According to derived from a search for surface states (r2SCAN), SrCu₂GeSe₂S₂ [P3₁21] has a surface-to-bulk band gap ratio (semilocal DFT) of 99 %.

According to r2SCAN meta-GGA, MnCoNiGe [P4₂/mmc] has a magnetization M of 1.4 Bohr magnetons per atom. Experiment gives MnCoNiGe (alloy, Fm-3m) a saturation moment per atom of 1.025 μB (5 K, magnetisation isotherm to 50 kOe).

According to the study of doping limits (r2SCAN+rVV10, against HSE06's band edges), Li₇CuGa₈S₁₆ [P-4] has a p-type doping limit above the VBM of 0.33 eV and an n-type dopability limit below the conduction-band minimum (CBM) of 1.23 eV.

According to r2SCAN meta-GGA, Fe₄Sb₅Te₃ [P1] (NSP calculation) has an atomic volume of 20 Å³/atom.

At the r2SCAN meta-GGA level, BiZr₉Te₁₇ [P3m1] shows a K_0 of 21 GPa.

At the HSE06 hybrid DFT level, MnSn2O5 [Cmcm] shows a largest atomic magnetic moment of 4.11 Bohr magnetons, a μ_0M_s of 0.00 T and an energy advantage of parallel spin alignment over the best alternative arrangement of -10 meV per magnetic atom.

According to r2SCAN+U, LiFeAsO₃ [P1] has a formation energy per atom of -1.6 eV per atom.

At the r2SCAN meta-GGA level, CoV₃N₄ [P6₃/mmc] shows a mass density of 6.54 g/cm^3, a ΔE vs. competing phases of 40 meV/atom, a cohesive energy of 5.72 eV per atom and a DOS(E_F) of 0.18 per eV per atom.

At the r2SCAN meta-GGA level, α-YSF [P4/nmm] shows a K_0 of 114 GPa.

According to r2SCAN meta-GGA, Hᵢ in Ru₄AlSi₃ [P4/mmm] has a H binding energy (one added atom) of -1.16 eV, an effective volume of one added hydrogen atom of 4.2 Å^3 and a change in total magnetic moment of the cell on adding one H atom of 0.00 Bohr magnetons.

According to a learned potential, on slabs that it relaxed and DFT didn't, HfGeTe [P4/nmm] has a ⟨γ⟩_Wulff (MLIP-relaxed slabs, not DFT-relaxed) of 0.53 J/m^2, a Wulff area fraction of the main facet family from slabs relaxed with a machine-learning potential but not with DFT of 70 %, a flatness of the Wulff polyhedron based on surface slabs relaxed only with a machine-learned force field of 5.4, an equilibrium morphology elongation (slabs optimised with an ML potential, not with DFT) of 1 and a sphericity Ψ of the Wulff construction from slabs optimized with a machine-learned interatomic potential and not with DFT of 0.61.

At the r2SCAN+U level, KBa₇Cu₄(AsO₄)₇(SO₄) [Pm] shows a modulus of rigidity (G) of 20 GPa and a Young's modulus E of 55 GPa.

At the r2SCAN meta-GGA level, Ta₃PbC₂S₂ [P6₃/mmc] shows an atomic volume of 16 Å³/atom.

According to r2SCAN+rVV10, Mg₂CdTe₃ [Cmc2₁] has an atomic volume of 34 Å³/atom.

According to r2SCAN+rVV10, Ba₂CaBiO₆ [Fm-3m] has a mass density of 6.43 g/cm^3, a cohesive energy of 4.94 eV per atom and a DOS(E_F) of 0.60 per eV per atom.

At the r2SCAN meta-GGA level, CsCa₃BiTi₃Ta₂O₁₆ [P-1] shows an atomic volume of 13 Å³/atom.

According to r2SCAN meta-GGA, a (211)-oriented surface of TaPt₇ [P4/mmm] has an E_surf of 2.2 J/m^2.

According to r2SCAN+rVV10, a (011)-oriented surface of AcSBr [Pnma] has an E_surf of 0.6 J/m^2.

According to HSE06 hybrid DFT, stannic iodate [P-1] has a theoretical direct band gap of 4.39 eV. Experiment gives it a band gap of 3.96 eV.

According to HSE06 hybrid DFT, ordered Hg₀.₂₅Zn₀.₇₅Te [Pmn2₁] has a theoretical energy band gap of 1.6 eV.

According to r2SCAN meta-GGA, CsSbSe₂ [P-3m1] has a mass density of 3.76 g/cm^3, a ΔE vs. competing phases of 76 meV/atom and a cohesive energy of 2.84 eV per atom. Experimentally, CsSbSe2 (P21/c) has a density of 4.92 g/cm³ (direct density measurement).

According to r2SCAN meta-GGA, Heᵢ in Pt₅Cd₂AlSi₇ [C2/c] has a He binding energy (one added atom) of -1.02 eV, an effective volume of one added helium atom of 3.3 Å^3 and a change in total magnetic moment of the cell on adding one He atom of 0.00 Bohr magnetons.

At the r2SCAN meta-GGA level, a (100)-oriented surface of RaHfO₃ [Pm-3m] shows an E_surf of 1.2 J/m^2.

According to r2SCAN meta-GGA, Au₂Ir₃Te₉ [Cmcm] has a K_0 of 80 GPa.